DFT results

* cubic La2Zr2O7 (Fd-3m): PET-MAD-S 1.6 (machine-learned potential) average volume per atom 14.3 A^3/atom [observed: volume = 14.35 Å³/atom (diffraction)]
* layered Li2MnO3 (C2/m), -3% biaxial strain in the (001) plane: LDA a 4.688 Å, b-axis length 8.105 Å, lattice constant c 4.949 Å, density 4.351 g/cm^3, average nearest-neighbor distance 1.899 Å, shortest O–neighbor distance in the first coordination shell 1.862 Å [observed: Li2MnO3 (C2/m): a = 4.937, b = 8.532, c = 5.03 Å (diffraction, on the paper's own axes); unstrained Li2MnO3 (monoclinic, C2/m): density = 3.9 g/cm³]
* orthorhombic ordered Pd2Ge0.75Si0.25 (Pmm2): WC electronic density of states near the Fermi level (within about 0.4 eV) 0.467 states/eV per atom
* trigonal La2ScIn9 (P-3m1), biaxially strained by +2% in the (0001) plane: PBEsol average volume per atom 25.4 A^3/atom
* hexagonal CrSe (P63/mmc): PBEsol (remark: not the ground state) a 3.674 Å, lattice constant c 5.784 Å, density 6.432 g/cm^3, average nearest-neighbor distance 2.567 Å [observed: a = 3.68, c = 6.02 Å (NiAs type), density = 6.1 g/cm³ (hexagonal, 298 K)]
* tetragonal ordered Hf0.5Ti0.5O2 (P-4m2): PBEsol average volume per atom 10.2 A^3/atom
* HfSi3C2Ge2 (Pm): PET-OMat-S (machine-learned potential) GH 64.00 GPa, Hill Young's modulus EH 162.3 GPa
* orthorhombic AlPb2TaO6 (Pmm2): PBE (remark: without LO-TO splitting) ω_max(Γ) 702 cm⁻¹
* TiZrPTe2, sheet, +1.2% uniaxial strain in its plane, at right angles to a shortest lattice vector: PBEsol work function φ 5.05 eV
* trigonal Sr3SiSe (P3m1), pressure: 1 GPa: PBE average volume per atom 33.6 A^3/atom
* hexagonal MgSnN2 (P-6m2): r2SCAN+D3(BJ) (remark: doubtful) electronic density of states near the Fermi level (within about 0.2 eV) 0.017 states/eV per atom
* hexagonal HfMoSe4 (P-6m2), pressure: 6 GPa: vdW-DF theoretical energy band gap 0.00 eV
* BaZrSe3 (P63/mmc): PBEsol average volume per atom 27.1 A^3/atom
* tetragonal BaO (P4/nmm): PBE (remark: without LO-TO splitting) ω_max(Γ) 289 cm⁻¹ [observed: BaO (Fm-3m): highest zone-centre phonon = 146 cm⁻¹ (infrared TO mode)]
* trigonal ordered Sn0.125Si0.875C (P3m1), biaxially strained by +1.6% in the (0001) plane: PBE average volume per atom 11.5 A^3/atom
* cubic SrTiO3 (Pm-3m), -2.4% biaxial strain in the (110) plane: PBE (remark: without LO-TO splitting) ω_max(Γ) 565 cm⁻¹ [observed: unstrained SrTiO3 (cubic perovskite, Pm-3m): highest zone-centre phonon = 546 cm⁻¹ (earlier experimental reports)]
* hexagonal Sn2CGe (P63mc): r²SCAN electronic density of states near the Fermi level (within about 0.2 eV) 0.176 states/eV per atom
* trigonal ordered Ge0.5Si2Sn0.5C2 (P3m1), biaxially strained by +0.75% in the (0001) plane: rev-vdW-DF2 (remark: doubtful) electronic density of states near the Fermi level (within about 0.2 eV) 0.196 states/eV per atom
* Ti2TaAlC2 (P63/mmc), -3.6% biaxial strain in the (0001) plane: r²SCAN electronic density of states near the Fermi level (within about 0.4 eV) 0.327 states/eV per atom
* monoclinic ordered W0.25Mo0.75S1.5Se0.5 (Cm), pressure: 6 GPa: LDA theoretical smallest direct gap 1.346 eV
* tetragonal LaScAl2O6 (I-42m): PBEsol directionally averaged hole effective mass (harmonic mean) 1.008 mₑ
* rhombohedral ordered ScGa0.5Al0.5O3 (R3): HSE06 theoretical energy band gap 6.33 eV
* tetragonal Sr2SO (P4/mmm): r²SCAN average volume per atom 23.1 A^3/atom
* cubic WO3, +1.5% [111] uniaxial strain: PET-MAD-S 1.6 (machine-learned potential) E_strained − E_unstrained 1.627 meV atom⁻¹, applied uniaxial stress (σ > 0 for tension) 2.616 GPa
* NaAlSi2O6 jadeite, under biaxial strain of +1.5% in the (001) plane, other dimensions fixed: mBJ theoretical smallest direct gap 7.509 eV
* trigonal TiWN2 (P3m1): r²SCAN (remark: doubtful: it includes the strain energy of another functional's geometry) formation energy per atom -0.88 eV atom⁻¹
* SnCuO2, sheet, +1.6% uniaxial strain along a shortest lattice vector, other dimensions held: PBEsol E_strained − E_unstrained 1.744 meV atom⁻¹, σ2D (uniaxial, tensile positive) 1.172 N/m
* ScSbO3 (R-3): r²SCAN average volume per atom 13.7 A^3/atom
* rhombohedral AuVO2 (R-3m): PET-OMat-S (machine-learned potential) average volume per atom 15.6 A^3/atom
* trigonal TiSnS4 (P3m1), pressure: 1.5 GPa: PBE+D3(BJ) (remark: doubtful: the gap is so narrow that the bands may be inverted) directionally averaged hole effective mass (harmonic mean) 0.609 mₑ
* InGa2AlP4 (Cm), +1% biaxial strain in the (010) plane: PET-MAD-S 1.6 (machine-learned potential) E_strained − E_unstrained 2.074 meV atom⁻¹, average in-plane stress (tensile positive) 1.541 GPa
* rhombohedral ordered In0.6Ga0.4As0.2Sb0.8 (R3m), biaxially strained by -2.4% in the (0001) plane: vdW-DF-cx average volume per atom 31.0 A^3/atom